[DFT-r2SCAN] ZrCo2Ni in P4/mmm: spontaneous magnetization = 0.40 T, spin polarization at EF = -88 %
[r²SCAN+rVV10] K4Ce3HfSe8 in R-3m: spontaneous magnetization = 0.096 T, spin polarization at EF = 79 %
[DFT-r2SCAN] hexagonal MnPtGa in P63/mmc: spontaneous magnetization = 1.05 T, spin polarization at EF = 2 % [experimental value: net moment = 1.1 μB/atom (saturated by a field of about 0.5 T along c, from 2 to 50 K, by magnetometry, on a single crystal)]
[DFT-r2SCAN] LiCaCd2F8 in Pmmm: spontaneous magnetization = 0.078 T, spin polarization at EF = -99 %
[r²SCAN+U+rVV10] VF4 in Pbam: spontaneous magnetization = 0.19 T
[DFT-r2SCAN] LiAm2RuO6 in P21/c: spontaneous magnetization = 0.90 T
[r²SCAN+U] CeMgInCl6 in P-31c: spontaneous magnetization = 0.041 T
[DFT-r2SCAN] GdTi6Sn4 in R-3m: spontaneous magnetization = 0.028 T, spin polarization at EF = 39 %
[DFT-r2SCAN] Sc6RhIn2 in P-62m: spontaneous magnetization = 0.14 T, spin polarization at EF = 49 %
[DFT-r2SCAN] Hf2Co3Pt3 in Pmmm: spontaneous magnetization = 0.27 T, spin polarization at EF = -84 %
[DFT-r2SCAN] VMn4Ni15 in P4/mmm: spontaneous magnetization = 1.16 T, spin polarization at EF = -30 %
[r²SCAN+rVV10] Zr6RuCl15 in Im-3m: spontaneous magnetization = 0.021 T, spin polarization at EF = -88 %
[DFT-r2SCAN] Fe3Ni in P2/m: spontaneous magnetization = 2.29 T, spin polarization at EF = -55 %
[r²SCAN+rVV10] AgMnTe2 in P21/m: spontaneous magnetization = 0.45 T, spin polarization at EF = 98 %
[DFT-r2SCAN] Ba2NiPt6P in R-3m: spontaneous magnetization = 0.057 T, spin polarization at EF = -25 %
[r²SCAN+U] LiV(HPO4)(PO4) in P21: spontaneous magnetization = 0.086 T
[DFT-r2SCAN] FePd12Cu6 in R-3: spontaneous magnetization = 0.24 T, spin polarization at EF = -39 %
[r²SCAN+rVV10] AgPu2S4 in Fd-3m: spontaneous magnetization = 0.58 T, spin polarization at EF = 100 %
[DFT-r2SCAN] Ra2PdAmO6 in Fm-3m: spontaneous magnetization = 0.39 T, spin polarization at EF = 100 %
[DFT-r2SCAN] Np(SO4)2 in C2/m: spontaneous magnetization = 0.27 T
[DFT-r2SCAN] Sc6Mg2O in Fm-3m: spontaneous magnetization = 0.068 T, spin polarization at EF = 22 %
[DFT-r2SCAN] Fe3RhPd2 in Cmmm: spontaneous magnetization = 1.61 T, spin polarization at EF = -68 %
[DFT-r2SCAN] Ti2Co3Si2 in R3m: spontaneous magnetization = 0.13 T, spin polarization at EF = 100 %
[DFT-r2SCAN] UNTe in P4/nmm: spontaneous magnetization = 0.18 T, spin polarization at EF = 98 %